DFT results

K2MgSnTe4 (I-42m); r2SCAN+rVV10; formation energy -0.91 eV per atom
cubic PdHg (P2_13); r2SCAN; formation energy -0.15 eV per atom [lab value: PdHg (P4/mmm): formation enthalpy -11.3 kcal/mol, or -0.245 eV/atom]
zinc-blende magnesium selenide, osmium substituting for magnesium; the study of a defect (r2SCAN+rVV10, against HSE06's band edges); defect's formation energy in mid-gap, under the growth that favours it 3.92 eV
Y4C2Cl5 (C2/m); r2SCAN+rVV10; theoretical band gap 0.00 eV
orthorhombic YCu6Al6 (Immm), (1 0 0) facet; r2SCAN; surface energy 1.67 J/m²
triclinic WTe3O12 (P-1); r2SCAN; depth of the self-trapped hole's level 1.68 eV; hole self-trapping energy 0.56 eV
monoclinic Y7CuIn8Te16 (Cm); HSEsol; density 5.90 g/cm³; energy above competing phases 75 meV/atom
rhombohedral Al31RhO48 (R3); r2SCAN; volume 8.6 Å³ per atom
ZnZrNb2O8 (P2/c); r2SCAN; density 5.61 g/cm³; energy above competing phases 12 meV/atom; cohesive energy 6.45 eV/atom
hexagonal MgTa2N3 (P6_3/mcm); LDA; net magnetic moment 0.00 μB per atom
orthorhombic Gd3Pd4Si4 (Immm), (4 1 1) facet; r2SCAN+rVV10; surface energy 1.60 J/m²
tetragonal Hf3Te (P4/nmm); r2SCAN; surface energy of the lowest termination of the easiest face 0.07 J/m²; work function of the lowest termination of the easiest face 4.04 eV
Ba2Ti5O9 (P4/mmm); r2SCAN; shear modulus 93 GPa; Young's modulus 239 GPa
orthorhombic Ba2ThO4 (Pbca); HSE06; theoretical band gap 4.78 eV
monoclinic Cu2ZnSnTeSe3 (Cm); HSE06; theoretical least direct gap 0.50 eV; theoretical band gap with spin-orbit coupling 0.40 eV
spinel Y2CdSe4, neutral selenium monovacancy; r2SCAN+rVV10; change of the net moment by a vacancy 0.00 μB
orthorhombic BaSc2S4 (Pnma); r2SCAN, without spin-orbit coupling, over all directions; mean electron effective mass 0.62 electron masses
Ta4Ru (I4/m); r2SCAN+rVV10; formation energy -0.26 eV per atom
Ca2Nd2NiMnO8 (P21); r2SCAN; volume 12.3 Å³ per atom
monoclinic YbV4O8 (P2_1/c); r2SCAN; flatness of the equilibrium shape 1.1; share of the equilibrium shape on its main form of face 22 %; mean surface energy of the equilibrium shape 1.24 J/m²; formation energy of a 5 nm particle -2.762 eV per atom
CdZnTe2 (I-42d); the study of doping limits (r2SCAN, against HSE06's band edges); n-type doping limit below the conduction-band bottom -0.07 eV; p-type doping limit above the valence-band top -0.41 eV
Zr8C2O (C2/m), (001) surface; r2SCAN; surface energy 1.69 J/m²
BaMg6Si2 (P4/mmm), (113) surface; r2SCAN; surface energy 0.71 J/m²
orthorhombic Sc2ZrN3 (Immm), compare: elements; PBEsol; volume in PBEsol 11.33 Å³ per atom; formation energy in PBEsol -2.077 eV per atom
tetragonal Zn8AlSi7Sb16 (I-4), (1 0 3) facet; r2SCAN; surface energy 0.67 J/m²
tetragonal Mg8Cd16Zn7MnSe32 (I-4); r2SCAN+rVV10 (remark: the magnetic order is undecided); largest atomic moment 4.28 μB; magnetisation 0.03 T; lead of parallel spins over the best other order 0.0 meV per magnetic atom
orthorhombic NiPdSi2 (Pmc2_1); r2SCAN; density 6.90 g/cm³; energy above competing phases 28 meV/atom; cohesive energy 4.99 eV/atom; states at Fermi level 0.25 per eV per atom
tetragonal ordered ZnTe0.75Se0.25 (I-42m); r2SCAN+rVV10; volume 26.6 Å³ per atom
triclinic barium pyrovanadate (Ba2V2O7) (P-1), titanium substituting for vanadium; the study of a defect (r2SCAN, along one configuration coordinate); defect's Huang-Rhys factor 17.1; room-temperature width of the acceptor's emission band 0.632 eV
GeS (Cmcm); HSE06; theoretical least direct gap 0.57 eV; theoretical band gap with spin-orbit coupling 0.37 eV [lab value: GeS (Pnma): smallest direct gap 1.6 eV (single crystal, room-temperature absorption); GeS (orthorhombic, Pnma): band gap 1.8 eV]
tetragonal copper magnesium tin selenide (Cu2MgSnSe4) (I-4); r2SCAN+rVV10; density 5.13 g/cm³; energy above competing phases 29 meV/atom; cohesive energy 3.63 eV/atom [lab value: Cu2MgSnSe4 (tetragonal, I-42m): density 5.197 g/cm³ (polycrystal, calculated from X-ray cell)]
monoclinic CuIn5Te8 (C2); HSE06; theoretical least direct gap 0.99 eV; theoretical band gap with spin-orbit coupling 0.79 eV; density 5.63 g/cm³; energy above competing phases -5 meV/atom [lab value: CuIn5Te8 (alloy, I-42m): band gap 0.94 eV (UV-vis absorption)]